First-principles data

La3SbO7 (#63) / GW (G₀W₀@r²SCAN) / calculated electronic band gap: 5.13 eV
calcium bismuth oxide (Ca6BiO8) (#225) / r2SCAN / calculated electronic band gap: 0.00 eV
francium iron chloride (FrFe2Cl8) (#12) / HSE06 / calculated electronic band gap: 0.00 eV
PtCuZn3 (C2/c) / r2SCAN / calculated electronic band gap: 0.00 eV
Na5Fe2(CO3)2(PO4)2 (Pm) / HSE06 / calculated electronic band gap: 1.21 eV
Na5VCl8 (Cmmm) / HSE06 / calculated electronic band gap: 3.04 eV
CuS3O9 (#9) / HSE06 / calculated electronic band gap: 3.93 eV
calcium yttrium fluoride (CaY2F8) (#8) / HSE06 / calculated electronic band gap: 9.36 eV
Al(C4O4)(OH)·3H2O (#2) / HSE06 / calculated electronic band gap: 4.45 eV
iridium niobium silicide (Ir2NbSi) (#63) / r2SCAN / calculated electronic band gap: 0.00 eV
cerium scandium sulfide (CeSc3S6) (#11) / HSE06 / calculated electronic band gap: 1.39 eV
Ba2CuGaS4 (P21/m) / HSE06 / calculated electronic band gap: 2.45 eV
MgCoAs2O7 (#14) / HSE06 / calculated electronic band gap: 4.01 eV
lithium rhodium uranium sulfide (Li2Rh2US6) (#12) / HSE06 / calculated electronic band gap: 1.79 eV
silver indium zirconium selenide (AgInZrSe3) (#11) / HSE06 / calculated electronic band gap: 0.79 eV
silver copper manganese chloride (AgCuMnCl6) (#163) / HSE06 / calculated electronic band gap: 0.13 eV
magnesium nickel manganese oxide (Mg14NiMnO16) (#47) / r²SCAN+U / calculated electronic band gap: 2.82 eV
Fr-K-Na-Bi compound FrKNaBi (#164) / HSE06 / calculated electronic band gap: 0.34 eV
barium calcium plutonium oxide (Ba4CaPu3O12) (#12) / r²SCAN+U / calculated electronic band gap: 1.12 eV
CrF5 (P212121) / r²SCAN+U+rVV10 / calculated electronic band gap: 1.12 eV
thallium cerium yttrium sulfide (Tl3CeY2S6) (#12) / r²SCAN+rVV10 / calculated electronic band gap: 0.86 eV
rubidium cerium sulfide (Rb2Ce3S6) (#12) / r²SCAN+rVV10 / calculated electronic band gap: 0.00 eV
lanthanum titanium tantalum oxide (LaTiTaO6) (#33) / HSE06 / calculated electronic band gap: 4.58 eV
YbAl3CmO7 (Cmm2) / HSE06 / calculated electronic band gap: 1.15 eV
yttrium scandium nitride (Y5ScN6) (#12) / HSE06 / calculated electronic band gap: 1.07 eV
zirconium orthosilicate (#141) / HSE06 / calculated electronic band gap: 6.45 eV; vs lab value: band gap = 7.1 eV (estimate from synchrotron-excited luminescence spectra)
La3AsS5Br2 (#9) / HSE06 / calculated electronic band gap: 3.10 eV; vs lab value: band gap = 2.83 eV (monoclinic, Pr3AsS5Cl2 type, powder, 300 K, UV-Vis diffuse reflectance)
KInP2S7 (#5) / HSE06 / calculated electronic band gap: 3.17 eV
strontium yttrium gallium telluride (Sr2YGaTe5) (#36) / HSE06 / calculated electronic band gap: 1.24 eV
Cu15Nb2V3Se20 (P-42m) / HSE06 / calculated electronic band gap: 1.77 eV
CsNa(SH)2 (#87) / HSE06 / calculated electronic band gap: 4.40 eV
GeTa3S6 (#193) / HSE06 / calculated electronic band gap: 0.00 eV